Calculations on W2FeB2 [P4/mbm, No. 127] (+1% uniaxial strain parallel to [001]) with DFT (LDA) yield a volume of 10 Å³ per atom.
With DFT-r2SCAN, we obtain for SnZn4Se5 [I4/mmm, No. 139] (at p = 10 GPa) a volume of 18 Å³ per atom.
Calculations on C6Al2Cl10N2S4 [P-1] with r2SCAN+D3(BJ) yield a volume of 22 Å³ per atom. When it is measured, the volume is 22.63 Å³/atom (293 K, diffraction).
With r2SCAN+D3(BJ), we obtain for PdO2F5 [P1, No. 1] (-2.4% uniaxial strain parallel to [001]) a volume of 12 Å³ per atom.
With DFT-PBEsol, we obtain for Ti2W7 [P-3m1, No. 164] (+1.2% uniaxial strain parallel to [1-100]) a volume of 16 Å³ per atom.
Calculations on La4NiPdN4 [Cmmm] (+1.2% biaxial strain in the (001) plane) with DFT-PBEsol yield a volume of 17 Å³ per atom.
With r2SCAN+SOC, we obtain for CuTi2Sb3 [P-4m2, No. 115] a volume of 20 Å³ per atom. In the lab, CuTi2Sb3 (P-4m2) shows a volume of 22.18 Å³/atom (diffraction).
Calculations on MoRh2Pt [Pmm2, No. 25] with vdW-DF-C09 yield a volume of 14 Å³ per atom.
Calculations on Y2ZnMnO6 [C2/m, No. 12] (spin-restricted) with DFT-r2SCAN yield a volume of 11 Å³ per atom.
With PET-OMAD-S (machine-learned potential), we obtain for In5N3As2 [R3m, No. 160] a volume of 20 Å³ per atom.
Calculations on Pt7In [Fm-3m, No. 225] with DFT-HSE06 yield a volume of 16 Å³ per atom.
Calculations on strontium arsenide [Immm, No. 71] with PET-OMat-S (machine-learned potential) yield a volume of 41 Å³ per atom.
With PET-MAD-S 1.6 (machine-learned potential), we obtain for K3InH2F4 [C2/m, No. 12] a volume of 18 Å³ per atom.
Calculations on SrFe2O4 [Imma] with DFT-PBEsol yield a volume of 12 Å³ per atom. Measurements on SrFe2O4 (P21/c) find a volume of 14.32 Å³/atom (diffraction).
With rev-vdW-DF2, we obtain for Al4S4BrClI2 [P1, No. 1] a volume of 28 Å³ per atom.
With DFT-r2SCAN, we obtain for Rh3ReAs4 [Pm] (-2% biaxial strain in the (001) plane) a volume of 15 Å³ per atom.
With rev-vdW-DF2, we obtain for tin ditelluride [P21/c, No. 14] a volume of 35 Å³ per atom.
With DFT-PBEsol, we obtain for MnCoCd2 [P4/mmm] a volume of 16 Å³ per atom.
With DFT-PBEsol, we obtain for Ga2AlP3 [Cm] (at 1 GPa) a volume of 20 Å³ per atom.
With DFT-r2SCAN, we obtain for LiYO2 [P4/nmm, No. 129] a volume of 12 Å³ per atom. In experiments on LiYO2 (P21/c), the volume is 12.87 Å³/atom (diffraction).
With DFT-r2SCAN, we obtain for SrMg2AgSi [I4mm] a volume of 24 Å³ per atom.
With DFT-PBEsol, we obtain for CdHgSSe [Ima2, No. 46] (+1% biaxial strain parallel to (001)) a volume of 27 Å³ per atom.
With SCAN, we obtain for NaCl-type strontium sulfide a volume of 28 Å³ per atom. Experiment gives it a volume of 27.26 Å³/atom (diffraction).
With PBEsol+U, we obtain for RbNiO6I [P312, No. 149] (at p = 3 GPa) a volume of 14 Å³ per atom.